Calculated properties

HSE run on RuZr5(100) surface (space group C2/m, #12), 20.5 Å film finished: calculated bandgap energy = 0.00 eV
HISS run on Ni2CuAl4 (space group R-3m), (11-20) surface, 10.1 Å film finished: calculated bandgap energy = 0.00 eV
HSE run on Ca2CuNiSn4(010) surface (space group Amm2, #38), 10.9 Å film finished: calculated bandgap energy = 0.00 eV
r²SCAN+rVV10 run on CaRb2Se4Zn2(010) surface (space group C2/m, #12), 8.2 Å film finished: calculated bandgap energy = 1.57 eV
r²SCAN+D3(BJ)-ATM+SOC run on PdSbSr(11-20) surface (space group P-6m2, #187), 11.3 Å film finished: calculated bandgap energy = 0.00 eV
r²SCAN run on CaIrSr2(010) surface (space group Pnma, #62), 14.5 Å film finished: calculated bandgap energy = 0.00 eV
HSE run on Al5Ta4(110) surface (space group I4/mmm, #139), 12.5 Å film finished: calculated bandgap energy = 0.00 eV
GW (G0W0@PBEsol) run on O3Te (space group C2/m, #12), nanosheet, 2 layers finished: calculated bandgap energy = 5.57 eV; vs experiment: bulk O3Te (VF3-type rhombohedral (phase I, beta-O3Te), R-3c): band gap 3.25 eV (powder)
r²SCAN+D4 run on CuLa6Se5 (space group C2/m, #12) finished: calculated bandgap energy = 0.00 eV
GGA-PBEsol run on ordered Cd0.6Zn0.4Se0.6S0.4 (space group Cm, #8) finished: calculated bandgap energy = 0.72 eV
r²SCAN run on Ba3Bi2In2Sb2 (space group Cm, #8) finished: calculated bandgap energy = 0.00 eV
revTPSS run on Ag3AsSe4 (space group Pmn21) finished: calculated bandgap energy = 0.16 eV